Simulation summary

| compound | symmetry | system | theory | remark | result | lab value |
|---|---|---|---|---|---|---|
| rhombohedral Ba2SrUO6 | R-3 | - | r2SCAN | - | density 6.63 g/cm³; energy above competing phases 7 meV/atom; cohesive energy 6.18 eV/atom | - |
| orthorhombic ordered Mg0.75Hg0.25O(010) | Pmn21 | - | r2SCAN | - | ionization energy 6.09 eV | - |
| bunsenite (NiO) | - | (100) surface | r2SCAN | - | ionization energy 4.78 eV | NiO (Fm-3m): ionisation energy = 5.4 eV |
| orthorhombic CdBeSe2 | Pna21 | - | r2SCAN | - | volume 22.2 Å³/atom | - |
| rhombohedral MgMnTe2 | R3m | - | r2SCAN+rVV10 | - | net moment 0.00 μB/atom | - |
| rhombohedral BiSbTeSe2 | R3m | - | HSE06 | - | theoretical least direct gap 0.57 eV; theoretical band gap with spin-orbit coupling 0.12 eV | BiSbTeSe2 (tetradymite solid solution, R-3m): band gap = 0.3 eV (77 K, scanning tunneling spectroscopy) |
| rhombohedral ZnAlSbTe | R3m | - | HSE06 with spin-orbit coupling | - | theoretical band gap 1.81 eV | - |
| tetragonal TiBe12 | - | - | r2SCAN | - | mean surface energy of the equilibrium shape 2.501 J/m²; share of the equilibrium shape on its main form of face 19 %; flatness of the equilibrium shape 1.07; elongation of the equilibrium shape 1; sphericity of the equilibrium shape 0.98; formation energy of a 5 nm particle 0.008 eV per atom | - |
| cryolite-type Na3CrF6 | - | - | r2SCAN | - | volume 12.1 Å³/atom | volume = 12.39 Å³/atom (diffraction) |
| monoclinic Mg2Si2As3P | C2 | Rh dopant on a Si site | r2SCAN, against HSE06's band edges | - | defect's donor level, below the conduction-band bottom 1.07 eV; defect's acceptor level, above the valence-band top 1.26 eV; defect's deepest level, from the nearer band edge 0.76 eV; peak of the defect's emission 0.87 eV; defect's classical barrier to capture 0.95 eV | - |
| tetragonal MgRuGe | P4/nmm | - | r2SCAN | - | energy of formation -0.37 eV/atom | - |
| trigonal BaSr2MgSi2O8 | P-3m1 | neutral Si vacancy | r2SCAN | - | change of the net moment by a vacancy 0.00 μB | - |
| orthorhombic Ba5Sc6O14 | Cmc21 | Sn dopant on a Sc site | r2SCAN, against HSE06's band edges | - | defect's donor level, below the conduction-band bottom 2.11 eV; defect's acceptor level, above the valence-band top 2.96 eV; defect's deepest level, from the nearer band edge 2.11 eV | - |
| Tm5Pt4 | Pnma | - | r2SCAN | - | volume 21.8 Å³/atom | - |
| cubic Zr4Co3Ni | Im-3m | - | r2SCAN | - | density 7.57 g/cm³; energy above competing phases 45 meV/atom; cohesive energy 5.51 eV/atom; states at Fermi level 0.63 per eV per atom | - |
| trigonal Tl4V2O7 | P-3m1 | - | DD-r2SCANH with spin-orbit coupling | - | theoretical band gap 3.46 eV | - |
| orthorhombic VMnB3(111) | Cmcm | - | r2SCAN | - | surface energy 2.59 J/m2 | - |
| trigonal CsK2Ho(PO4)2 | P-3m1 | - | r2SCAN+rVV10 | 4f moments left out | net moment 0.00 μB/atom | - |
| Cu5Au4Al | P4/m | (100) surface | r2SCAN | - | surface energy 1.28 J/m2 | - |
| orthorhombic SrY2O4 | Pnma | - | HSE06 with spin-orbit coupling where it matters, at 300 K | - | density-of-states mass of the electrons in HSE06 0.81 mₑ | - |
| orthorhombic Dy3Ni4Si4 | Immm | - | r2SCAN | - | energy of formation -0.87 eV/atom | - |
| hexagonal Pd2BiSe(0001) | P-6m2 | - | r2SCAN+rVV10 | - | work function 5.49 eV | - |
| monoclinic Ni5O8 | C2/m | - | r2SCAN+U | - | energy of formation -0.88 eV/atom | - |
| LaNi2Si | Cmcm | (010) surface, sites: 2 | the study of adsorption in the RPA (on RPBE's orbitals and structures) | - | energy of CO on one atom less that at its best other site, in the RPA -0.37 eV | - |
| tetragonal ordered Hf0.8Zr0.2N | I4/m | dilute limit of Tl doping | r2SCAN | - | heat of solution of Tl on Zr's site 5.16 eV; heat of solution of Tl on Zr's site at saturation 5.16 eV; change of volume by one atom of Tl on Zr's site 10.4 Å³ | - |
| orthorhombic Ta2Ni3S8 | Pbam | - | HSE06 | - | theoretical band gap 1.02 eV | - |
| monoclinic Pb2O3 | P21/c | - | r2SCAN | - | density 9.82 g/cm³; energy above competing phases 9 meV/atom; cohesive energy 3.93 eV/atom | density = 10.05 g/cm³ (298 K) |
| Ruddlesden-Popper Sr2IrO4 | - | neutral O vacancy | r2SCAN | - | change of the net moment by a vacancy 0.23 μB | - |
| cubic LiNi3O4 | Pm-3m | - | r2SCAN+U | the magnetic order is undecided | largest atomic moment 1.59 μB; magnetisation 0.28 T; size of the spin polarisation at Fermi level 33 %; lead of parallel spins over the best other order -1 meV per magnetic atom | - |
| tetragonal In5Bi2Te(211) | I4/mcm | - | r2SCAN+rVV10 | - | surface energy 0.44 J/m2 | - |
| tetragonal CsCd4As3 | P4/mmm | - | an optimally tuned hybrid with spin-orbit coupling | - | theoretical band gap 0.75 eV | - |
| tetragonal Zn2SiSe4(100) | I-4 | - | r2SCAN | - | ionization energy 5.59 eV | - |